MgCd₄S₅ (space group R3m, #160) was studied in PBE0 (remark: without LO-TO splitting), where its highest optical phonon frequency at Γ equals 373 cm-1.
In₃GaAl₂Sb₆ (space group Pmm2, #25) was studied in r²SCAN (remark: without LO-TO splitting), where its highest optical phonon frequency at Γ equals 306 cm-1.
Within HSE, In4NAs2Bi (space group R3m) (on the lattice of In4NAs2Sb) is found to have a density of states N(E) averaged over approximately EF ± 0.2 eV of 0.111 states/eV per atom.
Within PET-OMat-S (machine-learned potential), V3IrPt2 (space group C2/m) is found to have a wavenumber of the lowest-lying optical phonon at the Brillouin zone centre (negative if imaginary) of 83.67 cm-1.
In₃Al₂AsN₂P₂ (space group Cm, #8) was studied in PET-OMAD-S (machine-learned potential), where its V/N equals 19.1 Å3/atom.
Within SevenNet-l3i5 (machine-learned potential), NaLaHf2O6 (space group R3) (remark: without LO-TO splitting) is found to have a highest optical phonon frequency at Γ of 785 cm-1.
Within GGA-PBEsol, SrMg2PAs (space group P3m1) is found to have a C13 of 28.04 GPa, a C33 of 95.22 GPa, a C44 of 45.04 GPa, an isotropic Poisson ratio (VRH) of 0.204, a polycrystalline longitudinal sound velocity of 5.623 km s⁻¹ and a polycrystalline shear wave velocity of 3.428 km s⁻¹.
Within GGA-PBEsol, RbPbIrH₆ (space group P3m1, #156) is found to have a computed energy gap of 1.87 eV.
Within r²SCAN, GeSi₅C₂ (space group Pmm2, #25) (+3.6% strain along [100], no Poisson relaxation) is found to have a density of states N(E) averaged over approximately EF ± 0.2 eV of 0.041 states/eV per atom, an E_strain of 15.14 meV/atom and a uniaxial normal stress (compression negative) of 8.702 GPa.
Hf2P2TeSe (space group Imm2) was studied in r²SCAN, where its wavenumber of the lowest-lying optical phonon at the Brillouin zone centre (negative if imaginary) equals 99.21 cm-1.
Na₂ThAs₂ (space group P-3m1, #164) (+1.2% isotropic strain within the (11-20) plane) was studied in HSE, where its computed smallest direct gap equals 2.103 eV, its E_strain equals 2.076 meV/atom and its mean in-plane stress σ∥ (positive = tensile) equals 1.033 GPa.
Al₅As₃P₂ (space group R3m, #160) was studied in r²SCAN, where its formation energy equals -0.67 eV per atom.
Within LDA, KGaO₂ (space group P6₃/mmc, #194) is found to have a total (electronic + ionic) dielectric constant of 11.0.
CsKH₂I₄ (space group I422, #97) was studied in r2SCANh, where its computed smallest direct gap equals 4.900 eV.
Within HSE, BaPdH₂ (space group R-3m, #166) is found to have a computed smallest direct gap of 1.583 eV.
Within LDA, Bi₂O₂Se (space group I4/mmm, #139) (+2% isotropic strain within the (100) plane) is found to have an E_strain of 6.720 meV/atom and a mean in-plane stress σ∥ (positive = tensile) of 2.885 GPa.
Within HISS, ZnAl₂Se₄ (space group I-42m, #121) (+1% isotropic strain within the (110) plane) is found to have a computed smallest direct gap of 3.465 eV, an E_strain of 1.637 meV/atom and a mean in-plane stress σ∥ (positive = tensile) of 1.082 GPa. In the lab, unstrained ZnAl2Se4 (I-4) shows a band gap of 3.52 eV (13 K, optical energy gap).
Within GGA-PBEsol, FePtAgNi₅ (space group P4/mmm, #123) is found to have a wavenumber of the lowest-lying optical phonon at the Brillouin zone centre (negative if imaginary) of 109.7 cm-1.
Within PET-MAD-S 1.6+D3(BJ) (machine-learned potential), BiRhBr6 (space group C2) is found to have a wavenumber of the lowest-lying optical phonon at the Brillouin zone centre (negative if imaginary) of 15.88 cm-1.
Within r²SCAN, Rb₂PdAsP (space group P2₁/m, #11) (remark: doubtful) is found to have an average electronic part of the relative permittivity of 6.584 and a n∞ (orientational average) of 2.566.
SiGe (space group P-4m2, #115) (under uniaxial strain of +1% in the [100] direction) was studied in MACE-MPA-0 (machine-learned potential), where its V/N equals 21.8 Å3/atom.
Mg₂Hg₄Te₃Se₃ (space group P1, #1) was studied in HLE17, where its harmonic mean of the directional hole effective masses equals 0.233 m₀.
Within r2SCAN+D3(BJ), Rb₂PdF₆ (space group P-3m1, #164) (pressurized to 5 GPa) is found to have a V/N of 14.1 Å3/atom. As measured, Rb2PdF6 (Fm-3m) at ambient pressure has a volume of 17.48 Å³/atom (diffraction).
Within r²SCAN, VAu4 (space group I4/mmm) is found to have a V/N of 16.6 Å3/atom.